DFT results

| formula | space group | case | functional | remark | net magnetic moment μ [Bohr magnetons per atom] | expt. |
|---|---|---|---|---|---|---|
| L12 Fe3Ge | - | +1% isotropic strain within the (001) plane | DFT (LDA) | - | 1.56 | unstrained Fe3Ge (cubic, Pm-3m): saturation moment per atom 1.65 μB |
| Sr2RuZrO6 | P4/mmm | - | DFT-PBEsol | - | 0.18 | - |
| CrAu5 | Cmmm | uniaxial ε_[010] = -3.6%, ε_⊥ = 0 | TM | - | 0.69 | - |
| Mn3Cu3Se8 | R-3m | spins up-up-down | DFT-HSE06 | - | 0.14 | - |
| Co2Pt2Cu3 | C2/m | - | DFT-PBEsol | - | 0.54 | - |
| Cs4CrSe4 | I-42m | - | HSE03 | - | 0.22 | - |
| CoPt2Cu2 | P-3m1 | uniaxial [0001] strain of -1.2% | DFT-r2SCAN | - | 0.48 | - |
| Co2NiIn3 | P4/mmm | - | DFT (LDA) | - | 0.15 | - |
| SmO2 | C2/m | - | mTASK | - | 1.67 | - |
| PuB12 | Fm-3m | uniaxial [001] strain of +3% | HSE12s | - | 0.37 | - |
| LiLa2FeO6 | R-3 | -1.5% uniaxial strain along [0001] | DFT-PBEsol | not the ground state | 0.30 | - |
| NbMn2Ga | Fm-3m | - | r2SCAN+SOC | - | 1.39 | - |
| HgCoC4N4Se4 | I-4 | - | DFT-r2SCAN | doubtful: it relaxed to a cell whose proportions differ from the given one's by over 8% | 0.21 | - |
| TiMnPtIn | F-43m | on the lattice of TiMnPtAl | WC | - | 0.00 | - |
| LiLa2OsO6 | P21/c | - | DFT-PBEsol | - | 0.30 | - |
| Co3Ni4 | R3 | sheared by +4.5% between the [1-100] and [0001] axes | WC | - | 1.06 | - |
| Fe6PtNi2 | P-3m1 | - | DFT-HSE06 | - | 2.33 | - |
| V2SnPt2Te10 | Cm | - | BEEF-vdW | - | 0.22 | - |
| Fe5Co2Ni | I4/mmm | under biaxial strain of +2% in the (001) plane, other dimensions fixed | DFT-r2SCAN | - | 2.38 | - |
| Cs2KVF6 | Fm-3m | - | DFT-PBEsol | - | 0.20 | - |
| FeGaO4 | I41md | under biaxial strain of +1.6% in the (001) plane, other dimensions fixed | DFT-r2SCAN | - | 0.00 | - |
| MnTcF6 | Fm-3m | antiferromagnetic order between adjacent (111) planes | TASK | - | 0.00 | - |
| VCu3 | Pm-3m | - | r2SCAN+rVV10 | - | 0.83 | - |
| RbCrSe2 | R-3m | 90° spin spiral | PBEsol+U | - | 0.00 | - |
| Cr6FeNi5 | Immm | - | DFT-PBEsol | - | 1.29 | - |
| Li2MoF6 | P312 | -1% isotropic strain within the (0001) plane | OFR2 | - | 0.22 | - |
| URhIn | P-62m | - | MS0 | - | 0.64 | - |
| LiMnBiO | Pmma | - | WC | - | 0.00 | - |
| TiFe4Al8 | I4/mmm | at 5 GPa | r2SCAN+rVV10 | doubtful | 0.43 | - |
| PbVS3 | Cmc21 | spins alternating (001) planes | DFT-HSE06 | - | 0.00 | - |
| Fe3Co2PdNi6 | Pmm2 | - | WC | - | 1.29 | - |
| Fe2AlB2 MAB phase | - | +1.6% isotropic strain within the (001) plane | DFT-r2SCAN | - | 0.58 | unstrained Fe2AlB2 (Cmmm): saturation moment per atom 0.48 μB (2 K, saturation magnetisation) |